Computed values

Calculations on AlInZr4C2 [P-6m2] with DFT (PBE) yield a volume of 18.0 Å³ per atom.

Calculations on Ti3ZrO8 [C222] with DFT (PBEsol) yield a lowest optical phonon at the zone centre (negative if imaginary) of 81.25 cm⁻¹, a mean electronic relative permittivity of 6.094 and a long-wavelength refractive index (mean over directions) of 2.469.

Calculations on Sb2Te3 [Pnma] with DFT-LDA (remark: doubtful: the gap is so narrow that the bands may be inverted) yield a hole mass (harmonic mean over directions) of 0.870 m_e. In experiments on Sb2Te3 (R-3m), the hole mass is 0.34 m_e (lower valence band, pocket principal axis m2).

With r2SCAN meta-GGA, we obtain for Co7Ni [Pmm2] a volume of 10.6 Å³ per atom.

Calculations on MgCaS2 [R-3m] with GW (G0W0 from PBE) yield a theoretical band gap of 4.48 eV.

Calculations on BaPbTiSnO6 [F-43m] with DFT (PBEsol) yield a theoretical smallest direct gap of 2.690 eV.

With DFT (PBEsol), we obtain for VHf3O8 [P-4m2] a largest spin moment on one atom of 1.044 μB.

With PBE+D3(BJ), we obtain for Ga2SeS [P3m1] (+3% uniaxial strain along [1-100], other dimensions held) a hole mass (harmonic mean over directions) of 0.284 m_e, an energy relative to the unstrained cell of 5.814 meV/atom and a uniaxial stress, positive in tension of 2.828 GPa.

Calculations on SnPbI4 [R-3m] with rev-vdW-DF2 yield a bulk modulus of 14 GPa.

Calculations on NiAg3In8 [C2] with PET-OMat-S (machine-learned potential) yield a lowest optical phonon at the zone centre (negative if imaginary) of 26.17 cm⁻¹.

With PET-MAD-S 1.6 (machine-learned potential), we obtain for WZrN [Cm] a bulk modulus of 242 GPa.

Calculations on TaTiGaO6 [P42nm] (at 5 GPa) with DFT (PBE) yield a volume of 10.8 Å³ per atom.

Calculations on Co3RhSi4 [R3] with DFT (PBE) yield a bulk modulus of 215 GPa.

Calculations on InPS4 [I-4] (+1.5% biaxial strain in the (100) plane) with r2SCAN meta-GGA yield an energy relative to the unstrained cell of 1.640 meV/atom and a mean in-plane stress, positive in tension of 0.694 GPa.

With DFT (PBEsol), we obtain for Li2H6SeSO10 [P1] a bulk modulus of 18 GPa.

With GW (G0W0 from PBE), we obtain for perovskite SnBaO3 (+0.5% uniaxial strain along [111]) a theoretical smallest direct gap of 2.543 eV. When unstrained SnBaO3 (cubic perovskite, Pm-3m) is measured, the smallest direct gap is 3.1 eV (single crystal, optical transmission).

With DFT (PBE), we obtain for Ta3WO8 [Pmmm] (+1.6% uniaxial strain along [100]) a lattice constant a of 2.891 Å, a lattice constant b of 7.029 Å, a lattice constant c of 7.044 Å, a density of 9.914 g/cm³, a mean distance to the nearest neighbour of 2.023 Å and a shortest distance from Ta to its first shell of neighbours of 2.019 Å.

Calculations on Nb2Zr4C3N3 [P-3m1] (+2.4% uniaxial strain along [11-20]) with DFT (PBEsol) yield a mean transverse strain of -0.580 %.

With rev-vdW-DF2, we obtain for BiLiTeO6 [Imma] a theoretical band gap of 0.33 eV.

With mBJ, we obtain for BiNbK2O6 [Fm-3m] an electron effective mass of 0.25 electron masses.

With HSE06@PBE, we obtain for hexagonal GeO2 a theoretical band gap of 5.29 eV. Experimentally, it has a band gap of 6.6 eV (hexagonal, quartz type).

Calculations on SnMg4SiO8 [F-43m] with SevenNet-0 (machine-learned potential) yield a formation energy of -2.50 eV per atom.

Calculations on zincblende SnGe with GFN1-xTB (tight binding) (remark: without LO-TO splitting) yield a highest zone-center phonon of 229 cm⁻¹.

Calculations on TiSeTe [P3m1] with PBE+D3(BJ) yield a volume of 23.0 Å³ per atom.